Simulation summary

crystal  symmetry  case  observed  method  remark  result
CdHgTe2  P-4m2  +2% uniaxial strain along [100]  -  PBEsol  without LO-TO splitting  highest phonon wavenumber at q = 0 (without LO–TO splitting) 147 cm⁻¹
orthorhombic aluminum chloride oxide  #59  +2% strain along [100], no Poisson relaxation  -  PBE+D2  -  calculated band gap 5.6 eV
L12 Ag3In  -  -  -  WC  -  B0 104 GPa
trigonal In8Te3Se3S2  #156  +2.4% uniaxial strain parallel to [1-100]  -  PBE+D2  doubtful: the gap is so narrow that the bands may be crossed or inverted  calculated smallest direct gap 0.128 eV
rhombohedral Sn5Ge4C  #160  -  -  SevenNet-l3i5 (machine-learned potential)  -  Hill shear modulus 17.83 GPa; E_Hill 48.63 GPa; C11 80.27 GPa; C12 46.27 GPa; C13 46.00 GPa; C33 102.1 GPa
rhombohedral InAlPAs  #160  -  -  PBE+D3(BJ)  -  calculated band gap 0.7 eV
HfZr2N3  C2/c  -  -  SevenNet-l3i5 (machine-learned potential)  -  B0 250 GPa
monoclinic lithium silver manganese oxide Li5Ag3MnO6  #9  -  -  PBE+U  -  magnetic moment per atom 0.2 μB/atom
orthorhombic Mn-Co-Pd-Ni compound MnCoPdNi  #25  -  -  PBEsol  -  cell parameter a 2.634 Å; b 3.559 Å; c lattice constant 5.202 Å; D_calc 9.500 g cm⁻³; nearest-neighbor distance averaged over all atoms 2.460 Å; smallest first-neighbour distance of nickel 2.491 Å
tetragonal titanium niobium nitride Ti2NbN3  #139  -  -  r²SCAN  -  electronic DOS in a window of about ±0.2 eV centered on the Fermi energy 0.411 states/eV per atom
orthorhombic zirconium tungsten oxide ZrWO5  #25  5 GPa  -  PET-MAD-S 1.6 (machine-learned potential)  -  cell volume per atom 13 Å^3/atom
Eu3Rh2Si2  Pbcm  -  -  PBE+U  -  calculated E_CBM − E_VBM over the mesh k-points only (may exceed the true Eg, taken as 0 if below 0.1 eV) 0.00 eV
LuNi4Sn  F-43m  +0.5% biaxial strain in the (001) plane  unstrained LuNi4Sn (F-43m): volume = 14.18 Å³/atom (diffraction)  PBE  -  cell volume per atom 14 Å^3/atom
Na2H2OS  Pm  -  -  HSE06  -  calculated smallest direct gap 4.759 eV
tetragonal vanadium silver oxide V2AgO4  #141  AFM, alternating (001) planes  -  PBE  -  magnetic moment per atom 0.0 μB/atom
wurtzite aluminium arsenide  -  -  AlAs (F-43m): volume = 22.67 Å³/atom (diffraction)  GFN1-xTB (tight binding)  -  cell volume per atom 22 Å^3/atom
hexagonal GST147  -  -  formation enthalpy = -135.32 kJ/mol (layered tetradymite-like, 298 K, silver-saturated, extrapolated from 455-505 K, EMF of galvanic cells)  rVV10  -  formation energy -0.1 eV atom⁻¹
tetragonal CSi9  #82  -  -  GFN1-xTB (tight binding)  without LO-TO splitting  highest phonon wavenumber at q = 0 (without LO–TO splitting) 522 cm⁻¹
tetragonal Fe-Co-Pd compound Fe5Co4Pd  #123  biaxially strained by +1% in the (001) plane  -  PBEsol  -  electronic DOS in a window of about ±0.2 eV centered on the Fermi energy 0.778 states/eV per atom; spin polarization near the Fermi level -65.08 %; largest on-site spin moment 2.853 μB; total energy per atom referenced to zero strain 1.405 meV per atom; avg. in-plane stress (+ = tension) 2.157 GPa
trigonal Sc2Ge2S5  #164  -  -  vdW-DF-cx  -  calculated smallest direct gap 0.935 eV
tetragonal Mn3Ga  -  +2% uniaxial strain parallel to [100]  unstrained Mn3Ga (tetragonal D0_22, I4/mmm): saturation moment per atom = 0.25 μB (approximate value)  PBEsol  -  magnetic moment per atom 0.4 μB/atom
monoclinic ordered Si1.5Ge1.5N4  #6  -  -  WC  doubtful: it includes the strain energy of another functional's geometry  formation energy -0.6 eV atom⁻¹
trigonal Ge3Si2C3  #156  -  -  r²SCAN  -  electronic DOS in a window of about ±0.2 eV centered on the Fermi energy 0.184 states/eV per atom
cubic thallium lead triiodide  #221  2 GPa  TlPbI3 (Cmcm) at ambient pressure: volume = 40.81 Å³/atom (diffraction)  PBE  -  cell volume per atom 46 Å^3/atom